First-principles data

r2SCAN gives SrCuAu intermetallic [P-6m2, hexagonal] a volume of 24 Å³/atom.
r2SCAN+rVV10 predicts that UPdPt2 intermetallic [P4/mmm, tetragonal] has a volume of 18 Å³/atom.
r2SCAN gives Mn2SeS [P-6m2] a volume of 18 Å³/atom.
HSEsol gives Ba2HfTiSe6 (barium hafnium titanium selenide) [P3m1, trigonal] a volume of 26 Å³/atom.
r2SCAN+rVV10 gives Cs2YIO6 [Fm-3m] a volume of 15 Å³/atom.
HSE06 gives Li4SrAs2 [R-3m] a volume of 19 Å³/atom.
r2SCAN gives iridarsenite (IrAs2) [P21/c] a volume of 18 Å³/atom. In experiments on it, the volume is 17.34 Å³/atom (diffraction).
PBE predicts that MnFeB2 (manganese iron boride) [P21/m, monoclinic] has a volume of 8 Å³/atom.
r2SCAN gives La2GaGe2 (lanthanum gallium germanide) [P4/mbm, tetragonal] a volume of 26 Å³/atom.
r2SCAN gives Rb [Im-3m, cubic] a volume of 95 Å³/atom. Measurements on it find a volume of 88.56 Å³/atom (90 K, diffraction).
r2SCAN gives Li3Y3NiSi2 [P-62m] a volume of 20 Å³/atom.
HSE06 predicts that NaBeSb (sodium beryllium antimonide) [P63/mmc, hexagonal] has a volume of 23 Å³/atom. In experiments on NaBeSb (P63/mmc), the volume is 23.10 Å³/atom (diffraction).
PBE predicts that Ta2VCo2Si3 (tantalum vanadium cobalt silicide) [Cmcm, orthorhombic] has a volume of 13 Å³/atom.
r2SCAN+U gives SrFeAlO4 (strontium iron aluminum oxide) [P63, hexagonal] a volume of 15 Å³/atom.
PBE gives HoAuGe (holmium gold germanide) [P63mc, hexagonal] a volume of 21 Å³/atom. As measured, it has a volume of 20.22 Å³/atom (diffraction).
PBEsol predicts that Na3SbS3 [R3m, rhombohedral] has a volume of 26 Å³/atom.
PBE gives NaLa(CO3)2 [Pmc21, orthorhombic] a volume of 13 Å³/atom.
r2SCAN gives K2(BF4)Cl [P-4m2, tetragonal] a volume of 19 Å³/atom.
r2SCAN predicts that TiCoSi [P-62m] has a volume of 13 Å³/atom.
r2SCAN predicts that RbSnS2 (rubidium tin sulfide) [R-3m, rhombohedral] has a volume of 27 Å³/atom.
r2SCAN gives Gd6Ir2Al intermetallic [Immm, orthorhombic] a volume of 26 Å³/atom.
r2SCAN gives CsNiTe (cesium nickel telluride) [Pnma, orthorhombic] a volume of 34 Å³/atom.
r2SCAN+rVV10 gives La2ZrS5 (lanthanum zirconium sulfide) [Pbam, orthorhombic] a volume of 23 Å³/atom. Experiment gives La2ZrS5 (Pnma) a volume of 21.71 Å³/atom (100 K, diffraction).
r2SCAN predicts that RhTaO4 (rhodium tantalum oxide) [Cmmm, orthorhombic] has a volume of 11 Å³/atom.